formula; space group; case; method; remark; volume per atom [Å³ per atom]; experimental value
Ba2 Cl2 F1 H1; P-4m2, tetragonal; -; optB88-vdW; -; 23.3; -
Hg1 Se2 Zr1; R3m, rhombohedral; -; PET-MAD-S 1.6 (machine-learned potential); -; 29.1; -
Mg1 O2 Zn1; P3m1, trigonal; -1% biaxial strain in the (0001) plane; r2SCAN; -; 11.7; -
ScTiSnN; P-6m2; -; SevenNet-0 (machine-learned potential); -; 16.0; -
La6Sb3Se2S; C2/m; -; HSE03; -; 31.2; -
Au2S2IBr; P1; -; PET-MAD-S 1.6+D3(BJ) (machine-learned potential); -; 27.1; -
Al5 As2 Sb3; Cm, monoclinic; -; BEEF-vdW; -; 27.6; -
Ag2 Al2 S1 Se2 Te1; C2, monoclinic; -; PBEsol; -; 24.5; -
Hf1 Se2 Sn1 Te2; P-3m1, trigonal; -; rVV10; -; 29.2; -
HfTiSi; P4/nmm; -; LDA; -; 16.3; -
HfTi2N2; Immm; at 5 GPa; r2SCAN; -; 12.0; -
Ca1 Mg1 O2; P4/nmm, tetragonal; -; SCAN; -; 12.5; -
Ba1 Cs2 Se4 Zn2; C2/m, monoclinic; -; mBEEF; -; 34.5; -
Al3 Cu1 Ti1; P3m1, trigonal; -; EAM (force field); -; 17.6; -
Lu1 Nb1 O4; Cmcm, orthorhombic; -; PBEsol; -; 15.4; -
Ag1 Bi2 In2 Pd1; F222, orthorhombic; -; PBEsol; -; 22.9; -
Pd1 Rb2 Se1 Te1; Imm2, orthorhombic; -; PET-OMat-S (machine-learned potential); -; 33.5; -
Ir1 Ru3; P6_3/mmc, hexagonal; -; PBEsol; -; 13.5; -
YInN2; Pmn21; -; PET-MAD-S 1.6 (machine-learned potential); -; 17.0; -
SrPb4Se2S3; Immm; -; LDA; -; 26.4; -
Al3 As4 Ga2 P1; Imm2, orthorhombic; at 2 GPa; r2SCAN; -; 21.8; -
Ba2 O6 Sc1 Ti1; Fm-3m, cubic; -; PET-OMAD-S (machine-learned potential); -; 13.4; -
Ti3Pt; Pm-3n; -; MS2; -; 15.7; volume = 15.91 Å³/atom (diffraction)
ZnHg4Se4Te; I-4m2; -; Stillinger-Weber (force field); -; 28.0; -
BiSeBr; P63mc; +1.5% biaxial strain in the (0001) plane; PET-MAD-S 1.6+D3(BJ) (machine-learned potential); -; 31.9; -
Cl4 Rb2 Yb1; I4/mmm, tetragonal; -; HSE06; -; 34.9; -
Cd1 Ge1 O4 Pb1; Pmc2_1, orthorhombic; -; mBEEF; doubtful: the cell isn't fully relaxed; 14.4; -
K6 O1 Te2; P-3m1, trigonal; -; r2SCAN; -; 32.7; -
infinite-layer SrCuO2; -; -; LAK; -; 13.7; -
Cu2 In1 Rh1; I-4m2, tetragonal; -; r2SCAN; -; 14.2; -
MoRh; P4/mmm; -; LDA; -; 14.0; -
Be4 Ti1 Zr1; Immm, orthorhombic; -; HISS; -; 12.3; -